Calculated properties

According to PBE0@PBE, a two-dimensional crystal of Bi2SeTe2 has a theoretical smallest direct gap of 2.258 eV.
At the LDA (VWN) level, FeNiPtRe in Pmmm (at the lattice parameters of MnFePtNi) (remark: doubtful) shows a mean Fermi velocity of 2.265 10⁵ m/s.
When MnS (α, Fm-3m) at ambient pressure is measured, the density is 4.03 g/cm³ (pycnometric or direct). According to PBE, MnS in P63/mmc (at 20 GPa) has a lattice constant a of 3.155 Å, a lattice constant c of 5.497 Å, a density of 6.095 g/cm³, a mean distance to the nearest neighbour of 2.282 Å, a shortest distance from S to its first shell of neighbours of 2.282 Å and a longest distance from S to its first shell of neighbours of 2.282 Å.
According to PET-OMAD-S (machine-learned potential), SrHfSb2Te2 in P4mm has a lowest optical phonon at the zone centre (negative if imaginary) of 52.53 cm⁻¹.
At the PBE level, CdO2Sn in I4mm shows a volume of 19 Å³ per atom.
According to r2SCAN, Ba3O9Ti2Zr in Pmm2 (+2.25% shear, axes [100] and [010]) (remark: doubtful: the cell may not be fully relaxed) has a mean distance to the nearest neighbour of 2.122 Å, a shortest distance from O to its first shell of neighbours of 1.830 Å and a longest distance from O to its first shell of neighbours of 2.139 Å.
According to r2SCAN, Zr2WMoN4 in Cm (+0.5% biaxial strain in the (001) plane) has a volume of 11 Å³ per atom.
At the LDA level, a two-dimensional crystal of FeS shows a density of states within about 0.2 eV of the Fermi level of 0.481 states/eV per atom.
At the LDA level, Mo2NbSi4Zr in Pmmm shows a density of states within about 0.2 eV of the Fermi level of 0.575 states/eV per atom.
According to Vashishta (force field), α-quartz O2Si (+2% [0001] uniaxial strain) has an energy relative to the unstrained cell of 0.984 meV/atom and a uniaxial stress, positive in tension of 1.238 GPa.
According to PBE, Cs2CuScI6 in Fm-3m (remark: doubtful: the cell is unstable against strain in DFT) has an elastic constant C11 of 15.14 GPa, an elastic constant C12 of 22.49 GPa and an elastic constant C44 of 11.20 GPa.
According to RPBE, Li2NbO6Ta in R-3 has a mean electron effective mass of 0.64 electron masses.
According to LDA, Mo2N in I41/amd (+1% uniaxial strain along [001]) has a density of states within about 0.2 eV of the Fermi level of 0.662 states/eV per atom, an energy relative to the unstrained cell of 1.074 meV/atom and a uniaxial stress, positive in tension of 3.208 GPa.
At the PBE level, Mn2P10Si2V in C2/c shows a largest spin moment on one atom of 0.890 μB.
At the r2SCAN level, Au4Cu3PdSn4 in C2/m (-3.6% axial strain along [001] at fixed cross-section) shows a density of states within about 0.4 eV of the Fermi level of 0.307 states/eV per atom and a uniaxial stress, positive in tension of -6.554 GPa.
At the PBEsol level, GeNiPdSi in Pm (under biaxial strain of +1% in the (100) plane) shows a lattice constant a of 5.400 Å, a lattice constant b of 3.487 Å, a lattice constant c of 5.975 Å, a density of 7.848 g/cm³, a mean distance to the nearest neighbour of 2.378 Å and a shortest distance from Ni to its first shell of neighbours of 2.391 Å.
According to PBEsol, Mg3O5Zn2 in Immm has a hole mass (harmonic mean over directions) of 1.500 m_e.
According to PBEsol, CN3Ti8 in P2/m (+3% [010] uniaxial strain) has a volume of 12 Å³ per atom.
Experimentally, CdTe (P63mc) has a band gap of 1.47 eV (film, UV-Vis absorption). According to HSE06, wurtzite CdTe in P63mc has a theoretical smallest direct gap of 1.699 eV.
According to PBE0@PBE, Pb5S4Te in I4/m has a theoretical band gap of 1.1 eV.
According to WC, NbW6 in C2/m (+2% biaxial strain in the (001) plane) has a theoretical band gap of 0.0 eV.
At the LDA level, Si5GeSb8 in Pm (remark: doubtful) shows a density of states within about 0.4 eV of the Fermi level of 0.289 states/eV per atom.
According to PET-OMAD-S+D3(BJ) (machine-learned potential), GeN2Zn in R3m has a lowest optical phonon at the zone centre (negative if imaginary) of 117.8 cm⁻¹.
In the lab, CrSi2 (P6422) shows a volume of 12.02 Å³/atom (diffraction). At the r2SCAN level, CrSi2 in Fm-3m shows a volume of 15 Å³ per atom.
According to PBE, BrF5Li6 in P2/m (at 6 GPa) (remark: doubtful) has a hole mass (harmonic mean over directions) of 0.552 m_e.
At the PBE level, RhSi3Tb in I4mm (under biaxial strain of -0.75% in the (001) plane) shows a strain normal to the (001) plane of 0.614 %.
According to PET-OMat-S (machine-learned potential), CoNiPtRu in Pmmm (remark: not the ground state) has a shear modulus (Hill average) of 102.7 GPa and a Young's modulus (Hill average) of 264.8 GPa.
According to GFN1-xTB (tight binding), AlB3N4 in P3m1 (under biaxial strain of -2% in the (11-20) plane) (remark: doubtful) has a hole mass (harmonic mean over directions) of 2.494 m_e.
At the PET-OMat-S (machine-learned potential) level, Bi3K4 in Cmcm shows a lowest optical phonon at the zone centre (negative if imaginary) of 18.33 cm⁻¹.
At the LDA level, AlInO3 in R32 (+2.25% [0001] uniaxial strain) shows a volume of 10 Å³ per atom.
At the PBEsol level, AlIn2N6Sc3 in C2/m shows a theoretical band gap of 1.1 eV.
Experiment gives IrNb (phase not stated) a band gap of 0 eV (a metal, no gap). According to PBEsol, IrNb in P4/mmm has a theoretical band gap of 0.0 eV.